First-principles data

In experiments on unstrained Sn2Pt (Fm-3m), the volume is 22.25 Å³/atom (diffraction). r2SCAN predicts that fluorite-type Sn₂Pt [Fm3̄m] (-1.2% isotropic strain within the (110) plane) has a V/N of 22.5 A^3/atom. Measurements on ZnSe (F-43m) find a volume of 22.55 Å³/atom (diffraction). OFR2 predicts that zinc selenide (ZnSe) [P4₂/mnm] has a V/N of 23.4 A^3/atom. HSE06 gives Y3PtZn2 [P4/mmm] a V/N of 22.3 A^3/atom. PET-OMAD-S (machine-learned potential) predicts that MgAg2PbS4 [P-42m] has a V/N of 24.0 A^3/atom. As measured, Ti3Ga (P63/mmc) has a volume of 16.54 Å³/atom (diffraction). MACE-MPA-0 (machine-learned potential) predicts that Ti₃Ga intermetallic [Pm3̄n] has a V/N of 16.1 A^3/atom. GFN1-xTB (tight binding) gives HgCu₂BrCl₂I [P1] a V/N of 28.3 A^3/atom. PBEsol predicts that NbCoMo₄ intermetallic [Cmm2] (+0.8% isotropic strain within the (001) plane) has a V/N of 14.9 A^3/atom. PET-OMat-S (machine-learned potential) gives MgZn2O3 [I-4m2] (at 5 GPa) a V/N of 11.9 A^3/atom.